DFT results

When tantalum oxynitride (TaON) (#61) is calculated with HSE06, the computed minimum direct energy gap is 3.40 eV. In the lab, TaON (C2/m) shows a smallest direct gap of 2.59 eV (powder, optical).
When GaAlGe4As2 (#160) is calculated with HSE06, the computed minimum direct energy gap is 1.00 eV.
When LiCuSn2Te2Se (#160) is calculated with HSE06, the computed minimum direct energy gap is 0.78 eV and the density is 5.88 g/cc.
We ran HSE06 on thortveitite-type magnesium pyroarsenate (#12) and found that its computed minimum direct energy gap is 5.58 eV, its density is 3.96 g/cc and its decomposition energy (negative if stable) is -4 meV per atom. In experiments on it, the density is 4.004 g/cm³ (thortveitite type, X-ray density).
We ran HSE06 on HfO(SeO3) (#15) and found that its computed minimum direct energy gap is 5.58 eV.
When germanium telluride (GeTe) (#36) is calculated with HSE06, the computed minimum direct energy gap is 1.33 eV.
When As2Se3 (R-3m) is calculated with r2SCAN+rVV10, the computed minimum direct energy gap is 0.57 eV. Experiment gives As2Se3 (phase not stated) a smallest direct gap of 2.2 eV (single crystal, optical absorption and photoconduction).
When calcium metagermanate (CaGeO3) (#148) is calculated with HSE06, the computed minimum direct energy gap is 6.15 eV and the computed band gap including spin-orbit coupling is 5.78 eV.
We ran HSE06 on ZnGe4P2 (#141) and found that its computed minimum direct energy gap is 0.12 eV.
We ran r2SCAN on FeBeSi (iron beryllium silicide) (#43) and found that its computed minimum direct energy gap is 1.14 eV.
When ZnGa2GeN4 (#121) is calculated with HSE06, the computed minimum direct energy gap is 3.00 eV, the computed band gap including spin-orbit coupling is 3.00 eV, the density is 6.10 g/cc and the decomposition energy (negative if stable) is 9 meV per atom. Measurements on ZnGa2GeN4 (alloy, P63mc) find a band gap of 3.02 eV.
When AgCuInGaTe4 (#82) is calculated with HSE06+D3, the computed minimum direct energy gap is 1.27 eV, the density is 6.18 g/cc and the decomposition energy (negative if stable) is 4 meV per atom.
When In3AlF6 (indium aluminum fluoride) (#148) is calculated with HSE06, the computed minimum direct energy gap is 3.26 eV.
We ran HSE06+D3 on KAg2As (potassium silver arsenide) (#141) and found that its computed minimum direct energy gap is 0.78 eV, its computed band gap including spin-orbit coupling is 0.71 eV, its density is 4.46 g/cc and its decomposition energy (negative if stable) is 271 meV per atom.
When PtS2 (P63mc) is calculated with HSE06, the computed minimum direct energy gap is 1.90 eV.
When Ag2CdGeTe3Se (#8) is calculated with HSE06, the computed minimum direct energy gap is 0.64 eV.
When CuGe2P3 (Cc) is calculated with HSE06, the computed minimum direct energy gap is 1.13 eV. In the lab, CuGe2P3 (E1, F-43m) shows an optical gap of 0.9 eV (powder, 300 K, diffuse reflection).
We ran HSE06 on Zn2GaO2N (#156) and found that its computed minimum direct energy gap is 2.28 eV, its computed band gap including spin-orbit coupling is 2.27 eV, its density is 5.82 g/cc and its decomposition energy (negative if stable) is 15 meV per atom.
We ran HSE06 on Na5LiB6O12 (#5) and found that its computed minimum direct energy gap is 6.04 eV.
We ran r2SCAN on lanthanum metaborate (LaB3O6) (#173) and found that its computed minimum direct energy gap is 5.27 eV.
We ran HSE06 on calcium peroxide (CaO2) (#205) and found that its computed minimum direct energy gap is 5.74 eV.
We ran HSE06 on Cd3Si6As8 (P4332) and found that its computed minimum direct energy gap is 1.88 eV.
We ran HSE06 on MnGaO3 (manganese gallium oxide) (#51) and found that its computed minimum direct energy gap is 3.88 eV, its density is 5.15 g/cc and its decomposition energy (negative if stable) is -6 meV per atom.
We ran HSE06 on zinc-blende copper(I) iodide and found that its computed minimum direct energy gap is 2.72 eV. Experiment gives it a band gap of 2.95 eV (298 K).